Simulation summary

HSE06@PBE predicts that the (010) surface of Ta2O5 (space group Cmmm) (19.7 Å film) has an electron affinity of 4.0 eV. Experiment gives Ta2O5 (phase not stated) an electron affinity of 3.3 eV.

r2SCAN gives rutile GeO2(110) surface (15.9 Å film) an ionization energy of 8.2 eV.

r2SCAN gives the (10-11) surface of GeSb2Te4 (space group R-3m) (3.8 Å film) a surface energy of 0.3 J/m².

rev-vdW-DF2 predicts that scheelite-type WPbO4(001) surface (space group I41/a) (14.9 Å film) has a theoretical smallest direct gap of 3.156 eV. Experimentally, bulk WPbO4 (I41/a) has a band gap of 4.7 eV (thermoluminescence and photocurrent).

PBEsol predicts that the (11-20) surface of RhPt (space group R-3m) (5.4 Å film) has a density of states within about 0.2 eV of the Fermi level of 2.002 states/eV per atom.

PBEsol gives monoclinic AlSc2N3 (space group C2/m) a hole mass (harmonic mean over directions) of 0.306 m_e.

PBE predicts that a Cu-for-Ni substitution (Cu_Ni) in orthorhombic NiFeB2 (space group Amm2) (1 in 6) has a lattice constant a of 2.994 Å, a lattice constant b of 2.931 Å, a lattice constant c of 7.370 Å, a mean distance from the doped site to its 7 nearest neighbours of 2.199 Å and a change in volume per atom of 0.870 %.

r2SCAN gives rock-salt YAs (space group Fm-3m) a density of states within about 0.2 eV of the Fermi level of 0.078 states/eV per atom.

PW91 gives tetragonal Ga2PtFe(110) surface (space group P4/mmm) (6.3 Å film) (remark: doubtful) a density of states within about 0.2 eV of the Fermi level of 1.015 states/eV per atom.

HSE06 gives a Bi-for-Ge substitution (Bi_Ge) in monoclinic ordered Ge0.5Si0.5O2 (space group P21/c) (1 in 8) a theoretical widest gap near the Fermi level of 1.565 eV, a theoretical gap between filled and empty levels of 1.117 eV, a net spin moment of the cell of 1 μB and a largest spin moment on one atom of 0.153 μB.

PBEsol predicts that neutral antisite As on the P sublattice (As_P) (next to 3 Al and 1 Ga) in monoclinic AlGa2PAs2 (space group Pm) (24-atom cell, from the pure elements) has a formation energy of 0.3 eV.

HSE06@PBE gives a Ge-for-Si substitution (Ge_Si) in rutile-type SiO2 (1 in 8) a theoretical widest gap near the Fermi level of 6.681 eV and a theoretical gap between filled and empty levels of 6.681 eV. Experiment gives undoped SiO2 (P42/mnm) an optical gap of 8.75 eV (single crystal, 290 K, optical absorption threshold).